Simulation summary

## rock-salt SnTe (space group Fm-3m), at 3 GPa
PW91 results
atomic volume: 31.4 Å3/atom
measured: SnTe (Fm-3m) at ambient pressure: volume = 31.45 Å³/atom (diffraction)

## PtCoSi (platinum cobalt silicide) (space group F-43m)
PBE results
atomic volume: 13.9 Å3/atom

## ZrHfSc4Si2O14 (space group Cm)
LDA results
atomic volume: 12.5 Å3/atom

## Nb2MoVO8 (niobium molybdenum vanadium oxide) (space group Pm), under uniaxial strain of +2% in the [100] direction
PBEsol results
atomic volume: 11.0 Å3/atom

## LiPbOF (space group P4/nmm)
PBE results
atomic volume: 13.4 Å3/atom

## α-SnO (space group P4/nmm), -2.25% biaxial strain in the (001) plane
PBE+rVV10L results
atomic volume: 17.3 Å3/atom
measured: unstrained SnO (P4/nmm): volume = 18.13 Å³/atom (296 K, diffraction)

## Cs2InTlH6 (cesium indium thallium hydride) (space group Fm-3m)
MACE-MPA-0 (machine-learned potential) results
atomic volume: 19.8 Å3/atom

## Ni2Pd2SiGe3 (space group Pm), (001) in-plane biaxial strain of +1.5%
PET-OMat-S (machine-learned potential) results
atomic volume: 15.0 Å3/atom

## beta-GaSe (space group P63/mmc), at 1.5 GPa
BLYP+D3 results
atomic volume: 25.3 Å3/atom
measured: GaSe (P63/mmc) at ambient pressure: volume = 24.13 Å³/atom (diffraction)

## ReCoNiAl intermetallic (space group P4mm)
PBEsol results
atomic volume: 11.9 Å3/atom

## ScCu3Se3 (scandium copper selenide) (space group R-3)
PBEsol results
atomic volume: 17.8 Å3/atom

## Sc5InN6 (space group Cmmm), +2% biaxial strain in the (100) plane
r2SCAN results
atomic volume: 12.0 Å3/atom

## orthorhombic tridymite (SiO2) (space group C2221)
PBE results
atomic volume: 15.7 Å3/atom
measured: volume = 15.08 Å³/atom (diffraction)

## pyrargyrite Ag3SbS3 (space group R3c), (0001) in-plane biaxial strain of -2.4%
LDA results
atomic volume: 20.3 Å3/atom
measured: unstrained Ag3SbS3 (R3c): volume = 21.91 Å³/atom (diffraction)

## simple cubic Sb
PBE results
atomic volume: 30.1 Å3/atom
measured: volume = 31.55 Å³/atom (diffraction)

## InGa3Al2N6 (indium gallium aluminum nitride) (space group Cm), (001) in-plane biaxial strain of -0.5%
PET-MAD-S 1.6 (machine-learned potential) results
atomic volume: 11.6 Å3/atom